Calculations on NbBeSi in P4/nmm with r2SCAN yield a calculated bandgap energy of 0.00 eV.
Calculations on WSi$_{2}$N$_{4}$ in P6$_{3}$/mmc, #194 with HSE06 yield a calculated bandgap energy of 2.59 eV.
With r2SCAN+rVV10, we obtain for Hg$_{3}$I in Cmmm, #65 a calculated bandgap energy of 0.00 eV.
With HSE06, we obtain for BiInSe2 in P4/mmm a calculated bandgap energy of 0.00 eV.
Calculations on SrPt in P6$_{3}$/mmc, #194 with PBE yield a calculated bandgap energy of 0.00 eV.
With HSE06, we obtain for Cu$_{2}$GaBSe$_{4}$ in I$\bar{4}$, #82 a calculated bandgap energy of 2.12 eV.
With r2SCAN, we obtain for TlAg$_{3}$S$_{2}$ in C2/m, #12 a calculated bandgap energy of 0.84 eV.
With r2SCAN, we obtain for Pd3PbSnS2 in R-3m a calculated bandgap energy of 0.00 eV.
Calculations on Zr$_{3}$Sb in I$\bar{4}$, #82 with r2SCAN yield a calculated bandgap energy of 0.00 eV.
With r2SCAN, we obtain for CsNi2Se2 in Cmmm a calculated bandgap energy of 0.00 eV. Measurements on CsNi2Se2 (I4/mmm) find a band gap of 0 eV (metallic, no gap).
Calculations on KAuF4 in I4/mcm with DD-r2SCANH with spin-orbit coupling yield a calculated bandgap energy of 7.79 eV.
With HSE06, we obtain for Cs$_{2}$LiYF$_{6}$ in Fm$\bar{3}$m, #225 a calculated bandgap energy of 9.52 eV.
Calculations on ordered Cr$_{2}$Se$_{1.5}$S$_{1.5}$ in R3, #146 with HSE06 yield a calculated bandgap energy of 1.12 eV.
Calculations on α-yttrium sulfide fluoride with HSE06 yield a calculated bandgap energy of 2.28 eV.
With HSE06, we obtain for Na$_{4}$CaP$_{6}$O$_{18}$ in C2/c, #15 a calculated bandgap energy of 7.36 eV.
Calculations on Li$_{2}$LaAs$_{2}$ in P$\bar{3}$m1, #164 with r2SCAN yield a calculated bandgap energy of 0.00 eV.